In experiments on HfRu (Pm-3m), the volume is 16.77 Å³/atom (diffraction). When B2 HfRu is calculated with LAK, the volume is 18 Å³ per atom.